| Compound | Space group | Case | experiment | Theory | Result |
|---|---|---|---|---|---|
| NaTlGa2Te3 | C2/m | - | - | DD-r²SCANH with spin-orbit coupling | calculated band gap 1.46 eV |
| lithium cobalt oxide | Fd-3m | - | LiCoO2 (R-3m): volume = 8.06 Å³/atom (diffraction) | r²SCAN | volume 7.9 Å³/atom |
| ScHfB4 | Immm | spin-orbit: if heavy | - | the Boltzmann equation for a metal (r²SCAN, scaled by Ziman's formula, with PBEsol's spin-orbit correction) | phonon-limited resistivity at 77 K by Ziman's formula in r2SCAN, with any correction for spin-orbit coupling 0.37 μΩ cm |
| ZrO(O2) | P2_1/m | - | - | an independent-particle absorption spectrum (r²SCAN, shifted to G0W0's gap) | calculated height of the onset of absorption above the band gap 0.22 eV; birefringence at 230 nm 0.251; refractive index at 230 nm 2.12 |
| tetratin triphosphide | R-3m | - | density = 5.87 g/cm³ (As3Sn4 type, X-ray diffraction) | GGA-PBEsol | density 5.96 g/cm³; energy above competing phases -19 meV/atom; states at Fermi level 0.27 per eV per atom |
| PbLuBi3Si3O13 | P6_3 | - | - | r²SCAN | shear modulus 51 GPa; Young's modulus 127 GPa |
| SiB2O5 | Pbam | - | - | r²SCAN | net magnetic moment 0.00 μB/atom |
| BeGeSe3 | Cc | - | - | r²SCAN | formation energy -0.49 eV/atom |
| Li12Ca2La2Te3 | P4/nmm | wavelength: 800, thickness: 10 | - | GGA-PBEsol | redness a* 5; yellowness b* 56; chroma C* 56; share of sunlight that a flat surface absorbs 32 %; transmittance of daylight through a film 10 nm thick 81 %; width of the hyperbolic range of photon energy 0.00 eV |
| LiAg3Mn2O6 | C2/m | temperature: 300, grain: 50 | - | Boltzmann equation in PET-OMat, on a structure that the potential relaxed and DFT didn't | mean lattice thermal conductivity at 300 K by the Boltzmann equation in a learned potential 16.06 W/(m K); lattice thermal conductivity in its best direction at 300 K by the Boltzmann equation in a learned potential 21.71 W/(m K); lattice thermal conductivity in its worst direction at 300 K by the Boltzmann equation in a learned potential 12.82 W/(m K); ratio of the best direction's lattice thermal conductivity to the worst's at 300 K by the Boltzmann equation in a learned potential 1.69; mean lattice thermal conductivity with one isotope of each element at 300 K by the Boltzmann equation in a learned potential 16.26 W/(m K); mean width of the phonons, as a share of their frequency, at 300 K by the Boltzmann equation in a learned potential 1.46 % |
| AgCd2Te2I | Cmc2_1 | - | - | r²SCAN | bulk modulus 35 GPa |
| HgCdTe2 | Cmmm | (100) surface | - | r²SCAN+rVV10 | surface energy 0.27 J/m2 |
| Mg2AsI6Br | P-3 | - | - | r²SCAN with independent particles and HSE06's gap, at 589 nm | birefringence at 589 nm, if that lies below the direct gap 0.160; refractive index at 589 nm, if that lies below the direct gap 2.02 |
| AlCP2N3 | P21/m | - | - | r²SCAN | net magnetic moment 0.00 μB/atom |
| Zr3Ta2Ge3 | P6_3/mcm | (10-10) surface | - | r²SCAN | surface energy 2.07 J/m2 |
| CsRbCd3Te4 | Ima2 | - | - | r²SCAN+rVV10 with the gap of HSE06, with independent particles | film's extinction coefficient k at 248 nm 1.80; film's refractive index n at 248 nm 2.47 |
| GdSbSiO6 | P312 | - | - | r²SCAN | density 6.28 g/cm³; energy above competing phases 55 meV/atom; cohesive energy 5.81 eV/atom |
| TiV2O7 | Cmmm | - | - | r²SCAN+U | net magnetic moment 0.00 μB/atom |
| BiCu2O4 | I-4 | - | - | r²SCAN+U | net magnetic moment 0.00 μB/atom |
| technetium tetrafluoride | I4/mmm | - | - | HSE | calculated least direct gap 2.69 eV; calculated band gap with spin-orbit coupling 2.64 eV |
| Cu3In9Se14 | P1 | - | - | HSE | calculated least direct gap 1.57 eV; calculated band gap with spin-orbit coupling 1.51 eV |
| Magnéli phase Ti5O9 | - | - | - | r²SCAN+U | bulk modulus 187 GPa |
| GeAsTe | Pnna | - | - | HSE06+D3 | calculated band gap 1.09 eV |
| CaNb2O4 | Pbcm | temperature: 300 | - | Boltzmann equation in PET-MAD, on a structure that the potential relaxed and DFT didn't | share of the lattice thermal conductivity that is tunnelling between modes at 300 K by the Boltzmann equation in a learned potential 1.68 %; share of the heat-carrying phonons' scattering that is by four-phonon collisions at 300 K by the Boltzmann equation in a learned potential 4.4 %; free path beyond which half of the heat is carried at 300 K by the Boltzmann equation in a learned potential 49.7 nm; lattice thermal conductivity along a at 300 K by the Boltzmann equation in a learned potential 17.86 W/(m K); lattice thermal conductivity along b at 300 K by the Boltzmann equation in a learned potential 22.13 W/(m K); lattice thermal conductivity along c at 300 K by the Boltzmann equation in a learned potential 6.84 W/(m K) |